Hf2Sn2Se4Te3S, sheet / DFT-HSE06 (remark: doubtful: this k-mesh is coarse for a metal) / E_vac − EF 5.39 eV
wurtzite BN (11-20), 8.9 Å film / DFT-PBE (remark: doubtful: it includes the strain energy of another functional's geometry) / surface energy per unit area 2.22 J/m^2
B3PN2 (Cmc2_1) / r²SCAN+D4 / formation energy -0.64 eV atom⁻¹
Ca8BiSb3O2 (Amm2) / DFT-PBE / harmonic average of the effective mass of holes over crystal directions 0.238 m_0 / Ca4Sb2O–Ca4Bi2O mixing energy (I4/mmm endmembers as reference) 0.352 meV/atom
NiZnSn8 (C222) / PET-OMat-S (machine-learned potential) / K0 47 GPa
wurtzite CdS (P6_3mc), substitutional In impurity at the Cd site (In_Cd), 1 in 18 / DFT-PBE / cell length a 4.205 Å / unit-cell parameter c 6.855 Å / average of the 4 shortest interatomic distances from the doping site 2.551 Å / change in cell volume per atom 1.009 %
ordered W0.4Mo0.6 (100) (C2/m), 12.8 Å film / DFT-PBEsol / surface energy per unit area 3.40 J/m^2
ordered GaSe0.75S0.25 (P3m1), substitutional Ge impurity at the Ga site (Ge_Ga) (site 1 of 4), 1 in 16 / DFT (LDA) (remark: doubtful: the moment doesn't fit the electron count, so bands are partly filled on this k-mesh) / net μ_spin per cell 0.556 μ_B / highest spin moment of any atom 0.105 μ_B
ordered W0.5Mo0.5Si2 (C2/m), neutral Mo-site vacancy (V_Mo), 36-atom cell / DFT-PBE / average DOS within approximately ±0.4 eV of the Fermi level 0.134 states/eV per atom
cinnabar-type HgSe (P3121), (10-10) surface, 9.8 Å film / DFT (LDA) (remark: doubtful: it includes the strain energy of another functional's geometry) / surface energy per unit area 0.45 J/m^2
Ga3Al2As2P3 (Cm) / HSE06@PBE / calculated VBM–CBM gap 2.10 eV
Bi3SbTe6 (Cm), 2D sheet, 2 layers / r²SCAN+D3(BJ) / calculated smallest valence-to-conduction band gap at the same k-point 0.831 eV
CaIrO3 (Cmcm) / DFT-PBE / cell length a 3.215 Å / lattice constant b 9.869 Å / unit-cell parameter c 7.358 Å [measured: a = 3.135, b = 9.876, c = 7.295 Å (2 K, diffraction, on the paper's own axes)]
CrGe2Se3 (Immm) / DFT-r2SCAN / volume 21.0 A^3/atom
Cu4BrCl3 (P-43m) / GFN1-xTB (tight binding) / CBM effective mass 0.39 m_0
ZnO (F-43m), neutral Zn vacancy, 32-atom cell / PBE0 (remark: doubtful) / net μ_spin per cell 2 μ_B
CuAl7 (C2/m), substitutional Si impurity at the Al site (Si_Al) (site 3 of 4), under -3.6% of biaxial strain in the (001) plane ({111} on the underlying cubic axes), 14.3% Si / DFT-PBEsol / cell length a 9.349 Å / lattice constant b 5.419 Å / unit-cell parameter c 4.910 Å / average of the 12 shortest interatomic distances from the doping site 2.745 Å / change in cell volume per atom -1.047 %
ordered Hf0.5Ti0.5S3, 2D sheet / DFT-PBE / mean distance to the closest neighbouring atom 2.306 Å / out-of-plane distance between the outermost atoms 5.798 Å / cell length a 3.525 Å / lattice constant b 5.091 Å / mean interatomic distance between hafnium and its 8 nearest neighbouring atoms 2.619 Å / mean interatomic distance between titanium and its 8 nearest neighbouring atoms 2.558 Å
Ge (P4_32_12), Sb at a substitutional site (Sb_Ge) (site 1 of 2), 1 in 24 / optB86b-vdW (remark: doubtful) / ΔE_sub 0.41 eV
EuGe2-type CaSi2 (P-3m1), neutral Ca vacancy, 27-atom cell, Ca-rich / DFT-PBEsol / ΔEf 2.65 eV
Sr2H3NO6 (P-62m) / MACE-MPA-0 (machine-learned potential) / volume 11.8 A^3/atom [measured: volume = 11.20 Å³/atom (293 K, diffraction)]
pyrite PdSe2 (100), 12.6 Å film / PW91 (remark: doubtful: it includes the strain energy of another functional's geometry) / surface energy per unit area 0.08 J/m^2
InGaSSe (R3m), 2D sheet, 2 layers / PBE+D3 (remark: doubtful) / harmonic average of the effective mass of holes over crystal directions 3.060 m_0
SnGeSb4Te8 (Cm) / rev-vdW-DF2 / formation energy -0.14 eV atom⁻¹